At the HSE06 level, As substituting for P (As_P) in hexagonal KZnP in No. 194 (1 out of 8) shows a calculated largest energy gap near the Fermi level of 1.563 eV and a calculated highest occupied to lowest unoccupied eigenvalue gap of 1.563 eV.
At the HSE06 level, the (010) surface of Mg2Pd3As2 in C2/m (9.2 Å film) shows a vacuum work function of 4.43 eV.
At the r2SCAN+D3(BJ) level, monoclinic CaThI6 in No. 12 shows an effective mass of electrons of 1.07 m_e.
According to r2SCAN+SOC, rhombohedral Zr3C2 (11-20) in No. 166 (film 6.6 angstroms in thickness) has a surface energy σ of 2.65 J/m^2.
According to r²SCAN, tetragonal Co2NiGa3 in No. 123 has a formation energy of -0.23 eV/atom.
According to PBEsol, Au3In in Fmmm has a cell volume per atom of 17.9 A^3/atom. When Au3In (Pmmn) is measured, the volume is 17.98 Å³/atom (diffraction).
According to PET-OMat-S+D3(BJ) (machine-learned potential), Zn substituting for Hg (Zn_Hg) (site 1 of 2) in triclinic ordered Mg0.5Hg0.5Se in No. 1 (1 out of 8) has an energy of substitution of -0.91 eV.
At the r2SCAN+SOC level, cubic Ti6In2N (111) in No. 225 (film 19.1 angstroms in thickness) (remark: doubtful: it includes the strain energy of another functional's geometry) shows a surface energy σ of 1.79 J/m^2.
According to PET-MAD-S 1.6 (machine-learned potential), PbSn2S2Se in Cmc21 has a formation energy of -0.52 eV/atom.
At the LDA level, Br substituting for S (site 2 of 4) in Hf4S4SeTe3 in P3m1 (1 in 12) shows a DOS near EF (about ±0.4 eV) of 0.334 states/eV per atom.
At the PBEsol level, NaO4I in C2/c (remark: doubtful) shows a calculated largest energy gap near the Fermi level of 2.158 eV.
According to HSEsol, a (10-10)-oriented film of Li3LaAs2 (≈11-Å-thick layer) has an IP of 4.18 eV.
At the PBEsol level, hexagonal MgLaZn in No. 189 (remark: without LO-TO splitting) shows a highest Γ-point phonon frequency of 260 cm^-1.
According to HSE06, Ga substituting for Au (Ga_Au) (14-fold site) in rhombohedral Mg4Au3Cu in No. 166 (1 out of 12) has a DOS near EF (about ±0.4 eV) of 0.263 states/eV per atom.
At the LAK level, a neutral P interstitial (P_i) in hexagonal RaIn2P2 in No. 194 (30-site supercell) shows a total spin magnetic moment of the cell of 1 μB and a maximum site-projected spin moment of 0.237 μB.
At the HISS level, cubic Nb2MoCo (110) in No. 225 (film 8.8 angstroms in thickness) shows a calculated electronic band gap of 0.00 eV.